Mg10Si3O14(OH)4 (Pnn2): calculated and measured properties

### Volume
| source | value | notes |
|---|---|---|
| PBEsol, at 300 K with vibrations, on the crystal relaxed again in that | 9.07 Å³/atom | calculated |
| DFT-r2SCAN | 8.83 Å³/atom | calculated |
| vdW-DF2 | 9.42 Å³/atom | calculated |
| PBE0 | 8.88 Å³/atom | calculated |
| rVV10 | 9.18 Å³/atom | calculated |
| DFT (LDA) | 8.6 Å³/atom | calculated |
| DFT-PBEsol | 8.93 Å³/atom | calculated |
| revPBE | 9.42 Å³/atom | calculated |
| DFT-PBE | 9.19 Å³/atom | calculated |
| vdW-DF3-opt2 | 8.99 Å³/atom | calculated |
| optB86b-vdW | 9.02 Å³/atom | calculated |
| HSEsol | 8.7 Å³/atom | calculated |
| DFT-HSE06 | 8.88 Å³/atom | calculated |
| PBE+D3 | 8.94 Å³/atom | calculated |
| measured | 8.94 Å³/atom | diffraction |